According to LDA, the ordered Ga<sub>0.5</sub>Al<sub>0.5</sub>As<sub>0.75</sub>Sb<sub>0.25</sub> (11-20) surface [R3m] (4.2 Å thin film) has an ionization potential (IP) of 5.43 eV.

According to PBE, Al<sub>Sn</sub> in SnHfS<sub>2</sub>Se<sub>2</sub> [C2] (1 of 5 replaced) has a unit-cell parameter a of 8.706 Å, a lattice constant b of 10.60 Å, a c-axis lattice parameter of 6.026 Å, an avg. dopant–NN distance (4 neighbors) of 2.333 Å and a volumetric strain based on volume per atom of -0.951 %.

According to PBEsol+D3(BJ), the β-BiKS<sub>2</sub> (11-20) surface (8.3 Å thin film) has an ionization potential (IP) of 4.40 eV.

At the LDA level, the MnCaSi (100) surface [P4/nmm] (3.9 Å thin film) shows a net magnetic moment μ of 1.12 μ_B/atom.

At the vdW-DF2 level, the VTiO<sub>4</sub> (010) surface [Cmmm] (13.2 Å thin film) shows a D(E) averaged from about 0.2 eV below to about 0.2 eV above E<sub>F</sub> of 0.358 states/eV per atom, a degree of spin polarisation around E<sub>F</sub> of 100 % and a maximum local spin moment of 1.084 μ_B.

At the PBEsol level, Cd<sub>In</sub> (4-fold site) in In<sub>2</sub>Zn<sub>3</sub>Te<sub>6</sub> [P3m1] (1 of 6 replaced) (remark: doubtful: it includes the strain energy of another functional's geometry) shows a ΔE<sub>sub</sub> of -0.01 eV.

At the PBE level, a (100)-oriented film of ordered AlP<sub>0.6</sub>As<sub>0.4</sub> (parent-cubic {110} orientation, thickness of about 8 Å, with replacement of the outermost arsenic by nitrogen) shows a mean nearest-neighbor separation of 2.202 Å, a distance between the outermost atomic planes of 6.721 Å and a substituent–host nearest-neighbor distance in the film of 1.871 Å.

In the lab, ZnTe (F-43m) shows an electron affinity of 3.53 eV. At the HSE06@PBE level, the wurtzite ZnTe (10-10) surface [P6<sub>3</sub>mc] (11.1 Å thin film) shows a conduction band minimum below the vacuum level of 3.07 eV.

According to LDA, CuPt-ordered GaAs<sub>0.5</sub>Sb<sub>0.5</sub> [R3m] (remark: doubtful) has a D(E) averaged from about 0.4 eV below to about 0.4 eV above E<sub>F</sub> of 0.047 states/eV per atom.

When Co (P63/mmc) is measured, a = 2.502, c = 4.059 Å (α, hcp). At the PBEsol level, hcp Co shows a unit-cell parameter a of 2.454 Å and a c-axis lattice parameter of 3.961 Å.

According to PBE, the CdSb-type ZnAs (001) surface (11.5 Å thin film) has a conduction band minimum below the vacuum level of 4.10 eV.

According to MS2, orthorhombic CoP has a D(E) averaged from about 0.2 eV below to about 0.2 eV above E<sub>F</sub> of 0.484 states/eV per atom.

At the HSE06@PBE level, SnSiO4 [I41/amd] shows a theoretical width of the largest electronic gap close to E<sub>F</sub> of 3.723 eV and a theoretical energy gap between occupied and unoccupied states of 3.723 eV.

Experimentally, GeSe (Pnma) has an electron affinity of 4.27 eV (ionisation energy less the band gap). At the PBEsol level, a 2D sheet of orthorhombic GeSe (layer number N = 1) shows a conduction band minimum below the vacuum level of 3.47 eV.

According to PBE, ZnSnSe<sub>2</sub> [R3m] has a hole effective mass (harmonic mean over directions) of 0.271 mₑ.

According to LDA, the Mo<sub>5</sub>Ti (101) surface [P4/mmm] (9.0 Å thin film) has a workfunction of 4.13 eV.

At the PET-OMAD-S (machine-learned potential) level, the (10-10) surface of HfNbAlC [P-3m1] (11.1 Å film) shows an E<sub>surf</sub> of 2.57 J m-2.

At the r2SCAN+D3(BJ) level, a 2D sheet of ordered Bi<sub>2</sub>S<sub>1.5</sub>Se<sub>1.5</sub> [C2/m] (number of layers: 2) shows a theoretical E<sub>g</sub> of 0.84 eV.

At the r2SCAN level, the ordered Mg<sub>0.25</sub>Cd<sub>0.25</sub>Zn<sub>0.5</sub>S (010) surface [Cm] (9.8 Å thin film) shows a mean nearest-neighbor separation of 2.340 Å, a distance between the top and bottom atomic planes of the slab of 8.441 Å and a closest atom–atom distance of 2.242 Å.

In experiments on undoped SnSe2 (P-3m1), the optical gap is 1.21 eV (300 K, piezoreflectance). According to LDA, S<sub>Se</sub> in 1T-SnSe<sub>2</sub> (1 of 18 replaced) has a theoretical width of the largest electronic gap close to E<sub>F</sub> of 0.566 eV and a theoretical energy gap between occupied and unoccupied states of 0.566 eV.

According to LDA, MgYGa [P-62m] has a formation enthalpy of -0.55 eV atom⁻¹.

According to MACE-MPA-0+D3(BJ) (machine-learned potential), neutral O<sub>i</sub> in ordered Zr<sub>0.5</sub>Ti<sub>0.5</sub>O<sub>2</sub> [I4<sub>1</sub>/a] (24-atom supercell, elemental reference states) has a formation energy E<sub>f</sub> of 1.60 eV.

According to PBEsol, the ordered Ta<sub>0.5</sub>Nb<sub>0.5</sub>P<sub>2</sub> (010) surface [Cm] (6.5 Å thin film) has a mean nearest-neighbor separation of 2.377 Å, a distance between the top and bottom atomic planes of the slab of 4.906 Å and a closest atom–atom distance of 2.171 Å.

At the PBEsol level, neutral Sb<sub>As</sub> (site 3 of 5) in Ga<sub>6</sub>As<sub>5</sub>Sb [P1] (24-atom supercell, elemental reference states) shows a formation energy E<sub>f</sub> of 0.46 eV.

According to PBE, a sheet of ZrTeSe has a formation enthalpy of -1.11 eV atom⁻¹.

According to r2SCAN, the Pd<sub>2</sub>CaGe<sub>2</sub> (100) surface [I4/mmm] (8.7 Å thin film) has a workfunction of 4.10 eV.

According to PBE, neutral V<sub>Zr</sub> in ordered Zr<sub>0.5</sub>Ti<sub>0.5</sub>N [P4/mmm] (32-atom supercell, elemental reference states) has a formation energy E<sub>f</sub> of 3.58 eV.

According to rev-vdW-DF2, a 2D sheet of HfSnO<sub>3</sub> [R-3] (number of layers: 2) has an electron band mass of 0.99 mₑ.

According to HSE06@PBE, ordered BeSe<sub>0.5</sub>S<sub>0.5</sub> [P-4m2] has a theoretical E<sub>g</sub> of 3.40 eV.

At the LDA level, the ordered MoAs<sub>0.5</sub>P<sub>0.5</sub> (010) surface [Pmc2<sub>1</sub>] (19.2 Å thin film) shows a D(E) averaged from about 0.2 eV below to about 0.2 eV above E<sub>F</sub> of 0.634 states/eV per atom.

At the LDA level, the ordered Hf<sub>0.5</sub>Ti<sub>0.5</sub>N (010) surface [Pmmn] (4.4 Å thin film) shows a workfunction of 2.46 eV.

In the lab, FeNi (P4/mmm) shows a volume of 11.49 Å³/atom (diffraction). According to PBEsol, tetrataenite (FeNi) has a V/N of 10.8 Å^3/atom.